| compound | space group | system | theory | remark | result | experiment |
|---|---|---|---|---|---|---|
| NdHI2 | P63/mmc | - | MS-PBEl | doubtful: the cells may be in different spin or electronic states, so their differences needn't come from the stated change | largest single-site spin moment (m_max) 2.723 μ_B | - |
| α-O | C2/m | at 1.5 GPa | rVV10 | - | largest single-site spin moment (m_max) 0.645 μ_B | - |
| AlNiCrTi | F-43m | - | HSE06 | - | largest single-site spin moment (m_max) 3.727 μ_B | - |
| orthorhombic CuGeO3 | - | -0.5% biaxial strain in the (001) plane | MGGAC | not the ground state | largest single-site spin moment (m_max) 0.735 μ_B | - |
| Ni2SnO4 | Fd-3m | on the lattice of Ni2GeO4 | PBEsol+U | - | largest single-site spin moment (m_max) 1.769 μ_B | - |
| SnMnSr | P4/nmm | - | r2SCAN | - | largest single-site spin moment (m_max) 4.321 μ_B | - |
| TaIrCoAl | R3m | - | LDA | - | largest single-site spin moment (m_max) 1.130 μ_B | - |
| MnCd2I5Cl | Cm | +1.5% uniaxial strain along [100] | HSE06 | - | largest single-site spin moment (m_max) 4.592 μ_B | - |
| Ba2LaRuO6 | P-1 | at 16 GPa | r2SCAN+D3(BJ)-ATM | not the ground state | largest single-site spin moment (m_max) 1.749 μ_B | Ba2LaRuO6 (P-1) at ambient pressure: ordered moment = 1.96 μB (powder, for Ru, neutron diffraction) |
| RuLaSr2O6 | P-1 | - | PBEsol | not the ground state | largest single-site spin moment (m_max) 1.682 μ_B | - |
| rhombohedral FeBiO3 | R3c | +1% biaxial strain in the (10-10) plane | PBEsol | - | largest single-site spin moment (m_max) 3.530 μ_B; strain energy per atom 0.931 meV atom⁻¹; average in-plane stress (tensile positive) 1.186 GPa | unstrained FeBiO3 (R3c): ordered moment = 3.8 μB (for Fe, approximate) |
| Co2BaF6 | P-31m | +2.4% uniaxial strain along [11-20], other dimensions held | PBEsol+U | - | largest single-site spin moment (m_max) 2.778 μ_B | - |
| ZrVI6 | P-31m | at 2 GPa | PBEsol0 | not the ground state | largest single-site spin moment (m_max) 2.683 μ_B | - |
| NiPSe3 | C2/m | +1.2% biaxial strain in the (001) plane | HSE06 | not the ground state | largest single-site spin moment (m_max) 1.505 μ_B | - |
| Na2NiO2 | P-3m1 | - | LDA | - | largest single-site spin moment (m_max) 0.942 μ_B | - |
| VGe2I6 | C2/m | - | LC-ωPBE | - | largest single-site spin moment (m_max) 2.822 μ_B | - |
| BiOsBa2O6 | R-3 | - | LDA | not the ground state | largest single-site spin moment (m_max) 1.783 μ_B | - |
| Cr2Sr2OSe2F2 | I4/mmm | at 12 GPa | HSE12s | - | largest single-site spin moment (m_max) 3.633 μ_B | - |
| FeLaF6 | Fm-3m | +0.8% biaxial strain in the (110) plane | PBEsol | - | largest single-site spin moment (m_max) 4.062 μ_B; strain energy per atom 0.893 meV atom⁻¹; average in-plane stress (tensile positive) 0.922 GPa | - |
| ReCaF6 | R-3 | +2% biaxial strain in the (11-20) plane | PBEsol+SOC | - | largest single-site spin moment (m_max) 2.359 μ_B; maximum on-site orbital magnetic moment (absolute value) 0.157 μ_B | - |
| VSnSSe3 | Cm | on the lattice of ZrSnSSe3 | HSE06+D3(BJ) | - | largest single-site spin moment (m_max) 1.284 μ_B | - |
| magnetite (Fe3O4) | - | at 10 GPa | PBEsol | doubtful: the run may have ended in a false, metastable or unconverged electronic or spin state | largest single-site spin moment (m_max) 3.081 μ_B | Fe3O4 (Fd-3m) at ambient pressure: ordered moment = 4 μB (powder, for Fe, 298 K, A (tetrahedral) site, room temperature uncertain) |
| MoTeS4 | P2/m | +3% biaxial strain in the (100) plane | HSE06 | - | largest single-site spin moment (m_max) 1.909 μ_B | - |
| CuRhF4 | Cmmm | - | HSE06+D3(BJ) | doubtful | largest single-site spin moment (m_max) 0.797 μ_B | - |
| CuAgF6 | R-3 | +1.2% biaxial strain in the (11-20) plane | HISS | - | largest single-site spin moment (m_max) 1.326 μ_B; strain energy per atom 1.219 meV atom⁻¹; average in-plane stress (tensile positive) 1.274 GPa | - |
| Sr2MnO3 | Immm | +1% uniaxial strain along [010] | HSE06 | doubtful: the k-mesh, or the interpolation on it, may be too coarse | largest single-site spin moment (m_max) 3.465 μ_B | - |
| VZrSi2O7 | C2 | - | LDA | - | largest single-site spin moment (m_max) 2.514 μ_B | - |
| TaFePbSrO6 | F-43m | - | vdW-DF | not the ground state | largest single-site spin moment (m_max) 4.041 μ_B | - |
| BiInVF6 | P3 | - | TASK | - | largest single-site spin moment (m_max) 2.782 μ_B | - |
| MnCu2SiSe4 | I-42m | on the lattice of Cu2CdSiSe4 | PBEsol | - | largest single-site spin moment (m_max) 4.242 μ_B | - |
| Ni3PtO6 | R3 | - | TM | - | largest single-site spin moment (m_max) 1.477 μ_B | - |
| Cu3BaO4 | Cmmm | +3% biaxial strain in the (010) plane, other dimensions held | HSE06 | doubtful | largest single-site spin moment (m_max) 0.650 μ_B | - |